Simulation summary

- cubic Pt-Co-Al compound PtCo3Al4 in Im-3m: DFT-LDA total magnetic moment per atom 0.11 μB per atom
- orthorhombic ordered Mg0.4Zn0.6O in Imm2, -4.5% biaxial strain in the (001) plane: r2SCAN meta-GGA computed band gap 2.08 eV; vs observed: Mg0.4Zn0.6O (alloy, wurtzite, P63mc): optical gap = 4.35 eV (film, 298 K, approximate, excitonic absorption edge, barrier layers, optical transmittance)
- hexagonal AlGa2N2As in P63mc: r²SCAN+rVV10 computed band gap 0.00 eV
- orthorhombic C6H11NO2 in Pna21, at 6 GPa: r²SCAN+D3(BJ) cell length a 10.30 angstrom, lattice parameter b 5.796 angstrom, c-axis lattice parameter 8.715 angstrom, mass per unit volume 1.649 g/cm^3, mean NN distance 1.106 angstrom, shortest bond length from O to its first coordination sphere 1.254 angstrom
- tetragonal cesium nickel chloride (Cs2NiCl5) in P4/mmm: rMS-RPBEl largest on-site spin moment 0.709 Bohr magnetons
- orthorhombic Al4InP4N in Imm2: DFT (PBEsol) enthalpy of formation -0.47 eV per atom
- triclinic RbSeO4F in P-1, on the lattice of RbSO4F: DFT (PBEsol) mean NN distance 1.753 angstrom, average distance from the Se site to its 3 nearest neighbors 1.635 angstrom
- Cr2MoTe6 in C2/m, on the lattice of V2MoTe6: HSE06 hybrid DFT (remark: doubtful) total magnetic moment per atom 0.43 μB per atom
- SnHg3S4 in P-43m: r2SCAN meta-GGA volume 27.8 Å^3/atom
- rhombohedral elemental sulfur in R-3: DFT-LDA computed band gap 1.72 eV; vs observed: S (Fddd): band gap = 2.6 eV (300 K)
- tetragonal Sr-Ni-Ga compound SrNiGa6 in P4/mmm, on the lattice of CaNiGa6: LDA (VWN) DOS near EF (about ±0.2 eV) 0.269 states/eV per atom
- tetragonal BiBaSe2F in P4/nmm: HSE06 hybrid DFT computed band gap 1.10 eV
- tetragonal calcium scandium oxide (Ca3Sc2O6) in I4/mmm: HSE06 hybrid DFT mass per unit volume 3.348 g/cm^3, mean NN distance 2.074 angstrom, cell length a 3.993 angstrom, c-axis lattice parameter 19.05 angstrom, average distance from the Ca site to the atoms in its nearest-neighbour shell 2.452 angstrom
- trigonal titanium aluminum oxide (Ti6Al2O) in P-3m1: DFT (PBEsol) enthalpy of formation -0.90 eV per atom
- monoclinic Pt2NbSe4Te2 in Cm, +1% uniaxial strain along [010]: HSE06 hybrid DFT computed band gap 0.00 eV
- Ga4BPAs4 in Imm2, +2% biaxial strain in the (100) plane, other dimensions held: HSE06 hybrid DFT computed band gap 1.03 eV
- triclinic C18H12F4 in P-1: r²SCAN+D3(BJ) (remark: doubtful) harmonic average of the effective mass of holes over crystal directions 0.585 m₀
- TiAl3-type InPd3 in I4/mmm: SOGGA volume 15.5 Å^3/atom
- HfSn4S4Se6 in P3m1, +2% biaxial strain in the (0001) plane: GW (G₀W₀@PBE) onset of the high-absorption region (α ≥ 10/μm) 2.288 eV, reflectance R at λ = 589 nm 30.68 %, RI at 589 nm 3.459, extinction coefficient k at 589 nm 0.277, RI at 193 nm 2.411, extinction coefficient k at 193 nm 2.338
- hexagonal InTi4N2S in P-6m2: PET-OMat-S (machine-learned potential) lowest optical-branch frequency at the BZ center (negative for an imaginary mode) 76.88 cm-1
- triclinic Mg-Ga-Sn compound Mg2Ga2Sn3 in P-1, on the lattice of In2Ga2Sn3: r2SCAN meta-GGA DOS near EF (about ±0.2 eV) 0.448 states/eV per atom
- orthorhombic cesium thallium silver bromide (CsTlAg2Br4) in I222: DFT (PBEsol) bulk modulus B0 11 GPa
- hexagonal Ti2PtSe2Te4 in P-6m2: r²SCAN+rVV10 DOS near EF (about ±0.2 eV) 0.591 states/eV per atom
- zircon-type gadolinium orthovanadate: r2SCAN meta-GGA computed band gap 3.28 eV
- orthorhombic cesium silver zinc selenide (CsAgZnSe2) in Cmme: MACE-MPA-0 (machine-learned potential) (remark: without LO-TO splitting) highest optical phonon frequency at Γ 233 cm-1
- rhombohedral magnesium lanthanum tantalum oxide (Mg2LaTaO6) in R-3: rMS-RPBEl median of the optical transition energies 8.271 eV
- hexagonal Ni-Sn compound Ni7Sn in P-6m2: BLYP total magnetic moment per atom 0.29 μB per atom
- trigonal H8TiN2F6 in P-3m1, at 2 GPa: vdW-DF2 volume 8.3 Å^3/atom; vs observed: H8TiN2F6 (P-3m1) at ambient pressure: volume = 8.39 Å³/atom (diffraction)
- rhombohedral perovskite lanthanum orthochromite, +1.5% biaxial strain in the (10-10) plane: DFT (PBEsol) total magnetic moment per atom 0.00 μB per atom
- Pb2GeO4 in I4/mmm: MACE-MPA-0 (machine-learned potential) (remark: without LO-TO splitting) highest optical phonon frequency at Γ 523 cm-1
- BaTl2O4 in Cmcm, +1.5% uniaxial strain along [001]: vdW-DF-cx DOS near EF (about ±0.4 eV) 0.334 states/eV per atom
- cubic cesium thallium aluminum chloride (Cs2TlAlCl6) in Fm-3m, +0.75% biaxial strain in the (111) plane: r2SCAN meta-GGA (remark: doubtful) electron effective mass m* 0.46 m₀